r2SCAN predicts that chalcopyrite CuBSe₂ has a formation energy of -0.19 eV/atom.
r2SCAN gives Zr6ON2 (Pnnm) a shear modulus of 93 GPa and a Young's modulus of 235 GPa.
r2SCAN+rVV10 predicts that monoclinic Tm₂C₂Te (C2/c, monoclinic) has a density of 8.63 g/cm³, an energy above competing phases of -6 meV/atom and a states at Fermi level of 0.20 per eV per atom.
r2SCAN+rVV10 predicts that SnSeS (P21/c) has a bulk modulus of 14 GPa.
r2SCAN+rVV10 predicts that orthorhombic Cs₃NaS₂ (Ibam, orthorhombic) has a lattice thermal conductivity in its best direction at 300 K by the Boltzmann equation in r2SCAN of 0.94 W/(m K).
HSEsol gives cubic Cd₃ZnS₄ (P4̄3m, cubic) (remark: without LO-TO splitting) a highest zone-center phonon of 308 cm-1.
Boltzmann equation in the hybrid HSE06 gives cubic ZnBe₃Te₄ (P4̄3m, cubic) a share of the lattice thermal conductivity that is tunnelling between modes at 300 K by the Boltzmann equation in HSE06 of 0.77 %, a ratio of the best direction's lattice thermal conductivity to the worst's at 300 K by the Boltzmann equation in HSE06 of 1.00, a lattice thermal conductivity in HSE06 at 300 K in the worst direction of 25.61 W/(m K), a mean width of the phonons, as a share of their frequency, at 300 K by the Boltzmann equation in HSE06 of 0.42 % and a mean lattice thermal conductivity at 300 K by the Boltzmann equation in HSE06 of 25.61 W/(m K).
r2SCAN+U predicts that monoclinic Ba₃SrY₈Cu₄O₂₀ (Pm, monoclinic) has a density of 6.06 g/cm³ and an energy above competing phases of 9 meV/atom.
ensemble Monte Carlo (on r2SCAN's valleys corrected by HSE06) gives rutile GeO2 (P42/mnm) a fall of the electrons' velocity between the field of its maximum and twice that field of 30 %, a maximum drift velocity of electrons of 2.83 10⁷ cm/s, a field at which electrons reach 90% of their maximum velocity of 350 kV/cm, an electron mobility along the field by Monte Carlo of 480 cm²/(V s), a field at the electrons' peak velocity of 510 kV/cm and a mean energy of electrons at 300 kV/cm of 0.145 eV.
r2SCAN predicts that Zr4N (P-3m1) has a volume of 19.2 Å³/atom.
r2SCAN, from the Fermi surface predicts that Rh2Si (Pnma) has a mean plasma frequency of 3.10 eV.
r2SCAN+rVV10 predicts that rhombohedral SrCu₄As₂ (R3̄m, rhombohedral) has a volume of 16.6 Å³/atom. Experiment gives it a volume of 17.08 Å³/atom (diffraction).
r2SCAN, of the electrons alone, at long wavelengths gives CsSbS2 (P21/c) a birefringence of 0.427 and a refractive index of 2.282.
Boltzmann equation in r2SCAN+U predicts that 4H-barium manganese trioxide has a mean width of the phonons, as a share of their frequency, in r2SCAN+U at 300 K of 1.4 %.
DD-r2SCANH with spin-orbit coupling predicts that monoclinic Mg₂In₂Te₅ (C2, monoclinic) has an excess of the least direct gap over the band gap by DD-r2SCANH of 0.00 eV.
r2SCAN, an upper bound gives tetragonal Ba₄Bi₂O (I4mm, tetragonal) a depth of the polar well of 5.6 meV per atom and a barrier to reversing the polarisation of 5.6 meV per atom.
HSE06 gives monoclinic Ca₂LaRuO₆ (Pc, monoclinic) a theoretical least direct gap of 2.84 eV.
r2SCAN gives a PuNi3-type YIr₃(011̄2) slab a work function of 4.37 eV.
r2SCANh, of the electrons alone, at long wavelengths predicts that La6WO12 (R-3) has a birefringence of 0.053 and a refractive index of 2.040.
r2SCAN+rVV10 predicts that monoclinic InSbSe (Pm, monoclinic) has a shear modulus of 11 GPa and a Young's modulus of 28 GPa.
r2SCAN+rVV10 predicts that monoclinic Ag₂ZnSiS₄ (Pc, monoclinic) has a lowest optical vibration at Γ of 33 cm⁻¹, a highest vibration at Γ, with the longitudinal shift of 539 cm⁻¹ and a largest principal static permittivity of 8.5.
r2SCAN gives monoclinic Ca₅VO₆ (C2/m, monoclinic) (remark: without LO-TO splitting) a highest zone-center phonon of 491 cm-1.
r2SCAN+DMFT at 600 K with no U on the anions, paramagnetic, from the conductivity under 0.5 eV predicts that orthorhombic Ti₂ZnN (Cmcm, orthorhombic) has a plasma energy of the conductivity under 0.5 eV by DMFT of 3.65 eV.
a thermal average over PBEsol's bands (fitted to HSE06's, with spin-orbit coupling) predicts that NaLiAs2S4 (P1) has a holes' conductivity mass on HSE06's bands of 0.861 mₑ.
r2SCAN predicts that hexagonal Tl₃AsO₄ (thallous arsenate) (P6₃, hexagonal) has a density of 7.26 g/cm³, an energy above competing phases of -91 meV/atom and a cohesive energy of 3.75 eV/atom.
r2SCAN+U gives Cu3O2(BO3) (P21/c) a formation energy of -1.25 eV/atom.
r2SCAN gives rhombohedral Gd₆WO₁₂ (R3̄, rhombohedral) (remark: without scattering by spins) a lattice thermal conductivity along a at 300 K by the Boltzmann equation in r2SCAN of 3.64 W/(m K), a lattice thermal conductivity along b at 300 K by the Boltzmann equation in r2SCAN of 3.64 W/(m K), a lattice thermal conductivity along c at 300 K by the Boltzmann equation in r2SCAN of 4.78 W/(m K), a mean lattice thermal conductivity with one isotope of each element at 300 K by the Boltzmann equation in r2SCAN of 4.03 W/(m K) and a lattice thermal conductivity in its best direction at 300 K by the Boltzmann equation in r2SCAN of 4.78 W/(m K).
r2SCAN gives cubic ZnMn₂Se₄ (Fd3̄m, cubic) a formation energy of -0.77 eV/atom.
Boltzmann equation in r2SCAN predicts that stannite-type AZTS has a share of the lattice thermal conductivity that is tunnelling between modes at 300 K by the Boltzmann equation in r2SCAN of 9.30 %, a ratio of the best direction's lattice thermal conductivity to the worst's at 300 K by the Boltzmann equation in r2SCAN of 1.84, a lattice thermal conductivity in its worst direction at 300 K by the Boltzmann equation in r2SCAN of 0.87 W/(m K), a mean width of the phonons, as a share of their frequency, at 300 K by the Boltzmann equation in r2SCAN of 4.02 % and a mean lattice thermal conductivity in r2SCAN at 300 K of 1.4 W/(m K).
r2SCAN predicts that a hexagonal Tb₂OSeF₂(123̄0) slab (P6₃/m, hexagonal) (remark: may be polar) has a surface energy of 1.00 J/m2.
r2SCAN predicts that orthorhombic Pd₅In₃ (Pbam, orthorhombic) has a width of the hyperbolic range of photon energy of 0.00 eV, a chroma C* of 6.3, a lightness L* of 81, a redness a* of 3, a yellowness b* of 6 and a least plasma energy over polarisations of 4.06 eV.
PBEsol predicts that Sc5In (Cmcm) has a shear modulus of 36 GPa and a Young's modulus of 91 GPa.